Computed values

Q: What does DFT (r2SCAN) give for orthorhombic Ag2CdBr4 [Imma, #74]?
A: The computed Eg is 1.70 eV.

Task: estimate the VASP (PBEsol with hybrid band edges) result for SnSe doped to 10^19.03 cm⁻³ with sodium, grown at 380 °C in 10^−2 bar of hydrogen with the anion chemical potential a fraction 1 of the way from the anion-poor to the anion-rich limit, and subsequently annealed at 250 °C.
Answer: log10 of the hole concentration in cm⁻³ 19.04, base-10 logarithm of the compensating charge per cubic centimeter 12.97, common logarithm of the solubility per cubic centimeter 19.72 and chemical potential excess over saturation -0.193 eV

Q: What does DFT (PBE) give for a (110)-oriented γ-TiCu surface?
A: The surface energy per unit area is 1.82 J/m².

Task: estimate the a hybrid's calculation of manganese's light (HSE06 ΔSCF on r2SCAN+U's structure, scaled to measurement) result for brucite-type Zn(OH)2.
Answer: luminescence energy of divalent manganese 1.57 eV

Q: What does r2SCAN+rVV10 give for rhombohedral ordered PbTe0.5Se0.5 [R-3m, #166]?
A: The ΔHf is -0.57 eV per atom.

Q: What does DFT (r2SCAN) give for a (110)-oriented Cr3Si-type Mo3Si surface?
A: The vacuum work function is 4.59 eV.

Q: What does DFT (r2SCAN) give for a (11-21)-oriented hexagonal Ba2Cu3Si surface [P6/mmm, #191]?
A: The surface energy per unit area is 0.67 J/m².

Q: What does r2SCAN+rVV10 give for trigonal LiAlS2 [P3m1, #156]?
A: The ΔHf is -1.28 eV per atom.

Q: What does the learned potential PET-MAD (on structures that it relaxed and DFT didn't) give for tetragonal LiOH [P4/nmm, #129] (ion: Li, by: vacancy)?
A: The lithium vacancy migration energy Em (machine-learning interatomic potential) is 0.40 eV and the MLIP migration energy for three-dimensional vacancy-mediated Li diffusion is 0.41 eV.

Task: estimate the hybrid DFT (HSE06) result for triclinic In(SeO4)(OH) [P-1, #2].
Answer: computed lowest direct bandgap 4.70 eV

Q: What does r2SCAN+rVV10 give for orthorhombic RhGeTe [Pbca, #61]?
A: The crystal density is 8.55 g/cc, the decomposition energy ΔEd (compound minus competing phases) is -106 meV atom⁻¹ and the E_coh is 4.67 eV per atom.

Q: What does DFT (r2SCAN) give for Fe2Al [P-3m1]?
A: The largest atomic magnetic moment is 2.71 μB, the saturation magnetic polarisation Js is 1.51 T, the absolute spin polarisation at the Fermi level is 61 % and the E(lowest non-FM order) − E(FM) is 39 meV per magnetic atom.

Q: What does HSE (25% exact exchange in Si, 33% in Ge) give for Ge–42% Si alloy with Ga and Sn concentrations of 10^20.2 and 10^20 cm⁻³ respectively, grown at 900 °C and a hydrogen partial pressure of 10^0 bar?
A: The acceptor ionization energy EA is 0.0273 eV.

Q: What does DFT (r2SCAN) give for a native Na interstitial (Na_i) in cubic Na4MgMo3O12 [Ia-3, #206]?
A: The binding energy of a single interstitial Na atom is -0.07 eV, the voltage for inserting one sodium atom is -0.07 V, the change in cell volume induced by one extra sodium atom is 7.3 Å3, the net cell magnetic moment change ΔM for one added Na atom is 1 μB and the insertion voltage of the first Na atom is -0.07 V.

Q: What does our DFT code (PBEsol) give for Ge: germanium with 2 C added and 3 Ge removed, structure f0b928?
A: The energy change from the start is 0.14 eV.

Task: estimate the DFT (r2SCAN) result for triclinic Bi2B8O15 [P-1, #2].
Answer: hole polaron level above the VBM 2.14 eV and hole self-trapping energy 0.65 eV

Q: What does DFT (r2SCAN) give for TiTaMoB6 [P-6m2]?
A: The ΔHf is -0.72 eV per atom.

Task: estimate the DFT code (PBEsol) result for configuration 55609a of 1 B and 2 Ga on Si(001).
Answer: energy change from the start 0.23 eV

Q: What does DFT (r2SCAN) give for hexagonal Er2Ni2I [P6_3/mmc, #194] (remark: 4f moments left out)?
A: The largest atomic magnetic moment is 0.09 μB, the saturation magnetic polarisation Js is 0.01 T and the absolute spin polarisation at the Fermi level is 23 %.

Q: What does HSE06+D3 give for rhombohedral Tl2Sn2TeS2 [R-3m, #166]?
A: The computed Eg is 0.00 eV.

Q: What does DFT (r2SCAN) give for NaScO2 [Fd-3m]?
A: The crystal density is 3.61 g/cc, the decomposition energy ΔEd (compound minus competing phases) is 14 meV atom⁻¹ and the E_coh is 5.80 eV per atom.

Q: What does DFT (r2SCAN) give for rhombohedral HoOF?
A: The ΔHf is -4.25 eV per atom.
As measured, it has a formation enthalpy of -1220 kJ/mol (powder, 298 K, oxide melt drop solution calorimetry).

Q: What does DFT (r2SCAN) give for rutile RhO2?
A: The largest atomic magnetic moment is 0.32 μB, the saturation magnetic polarisation Js is 0.26 T, the absolute spin polarisation at the Fermi level is 20 % and the E(lowest non-FM order) − E(FM) is 5.7 meV per magnetic atom.

Task: estimate the DFT (r2SCAN) result for tetragonal LaPdSi3 [I4mm, #107].
Answer: magnetization M 0.00 μ_B/atom